First-principles data

LAK run on TiSiO4 (P-421m) finished: volume per atom = 9.2 Å³ per atom
DFT-PBE run on RhNiAl2 (P4/mmm, No. 123) (remark: without LO-TO splitting) finished: highest optical phonon frequency at Γ = 384 1/cm
AM05 run on CuGaOTe (R3m, No. 160), at 2 GPa finished: DOS within ~0.2 eV of E_F = 0.390 states/eV per atom
DFT-r2SCAN run on zinc-blende InP (F-43m) finished: volume per atom = 25.7 Å³ per atom; vs experiment: volume = 25.03 Å³/atom (diffraction)
MACE-MPA-0 (machine-learned potential) run on Pb2HfSnO6 (I4/m) finished: softest optical mode frequency at q = 0 (negative if unstable) = -78.75 1/cm
DFT-PBE run on platinum diselenide, 2D sheet finished: ionization energy = 5.73 eV
DFT-PBE run on Ba3Zr2S4Te3 (I4mm, No. 107), at 2 GPa finished: DOS within ~0.4 eV of E_F = 0.160 states/eV per atom
DFT-PBE run on Mg2Cd2S3Se (P3m1, No. 156) finished: electron effective mass = 0.18 mₑ
DFT-PBEsol run on MnFePt6 (P4/mmm, No. 123), +0.5% [110] uniaxial strain finished: volume per atom = 14.5 Å³ per atom
DFT-PBEsol run on Sc2Se2Te (I-4m2, No. 119) (remark: doubtful: the cell is unstable against strain in DFT) finished: elastic tensor component C11 = 76.09 GPa, elastic tensor component C12 = 40.06 GPa, elastic tensor component C13 = 43.42 GPa, elastic tensor component C33 = 117.3 GPa, elastic tensor component C44 = -10.32 GPa
DFT-PBEsol run on Fe2PCl, sheet, -1% uniaxial strain along a shortest lattice vector (remark: doubtful: the cells may differ in a second way, such as a distortion that only some of them made, so their differences needn't come from the stated change) finished: net magnetization = 1.09 μ_B/atom
DFT-PBE run on TiNiCuAl (P4mm, No. 99) finished: Drude plasma energy ħω_p along the c axis = 4.327 eV, ρ × λ (directional average) = 8.453 10⁻¹⁶ Ω m², ρ_0λ within the basal plane = 7.141 10⁻¹⁶ Ω m², out-of-plane (c-axis) ρλ product = 13.36 10⁻¹⁶ Ω m²
DFT-PBE run on SnGe6SeTe6 (Cm, No. 8), under uniaxial strain of +4.5% in the [100] direction, other dimensions fixed finished: electron effective mass = 0.23 mₑ
SevenNet-l3i5 (machine-learned potential) run on RbNbSe3 (Amm2, No. 38) finished: volume per atom = 28.6 Å³ per atom
DFT (LDA) run on cadmium metastannate (C2/m, No. 12), biaxially strained by -2% in the (001) plane finished: a = 13.64 angstrom, length of lattice vector b = 3.194 angstrom, lattice parameter c = 6.351 angstrom, ρ = 6.921 g/cc, average nearest-neighbour interatomic distance = 2.033 angstrom, minimum first-shell distance around O = 1.949 angstrom; vs experiment: unstrained CdSnO3 (perovskite type, Pnma): density = 7.615 g/cm³ (X-ray cell volume)
PW91 run on Hf3Ti5N8 (P2/m, No. 10) finished: theoretical band-gap energy = 0.00 eV